Computed values

HgIn4Te3 in P-43m
functional: HSEsol
volume: 36.9 Å³/atom

strontium yttrate in Pnma, no. 62
functional: Boltzmann equation in r2SCAN
share of the lattice thermal conductivity that is tunnelling between modes at 300 K by the Boltzmann equation in r2SCAN: 10.62 %
ratio of the best direction's lattice thermal conductivity to the worst's at 300 K by the Boltzmann equation in r2SCAN: 2.45
lattice thermal conductivity in its worst direction at 300 K by the Boltzmann equation in r2SCAN: 2.93 W/(m K)
mean width of the phonons, as a share of their frequency, at 300 K by the Boltzmann equation in r2SCAN: 2.40 %
mean lattice thermal conductivity at 300 K by the Boltzmann equation in r2SCAN: 4.41 W/(m K)
mean lattice thermal conductivity in r2SCAN at 300 K in grains of 20 nm: 2.44 W/(m K)
observed: thermal conductivity = 7.6 W/(m K) (polycrystal, 99% dense, 300 K, laser flash with DSC heat capacity)

HgBiSb in Cm
functional: Meep, on r2SCAN
wire-grid extinction ratio at 193 nm: 6.5 dB
wire-grid transmittance at 193 nm: 21 %

Bi3Ca9N2(10-11) slab in P-3m1, no. 164
functional: DFT-r2SCAN
surface energy: 0.52 J/m2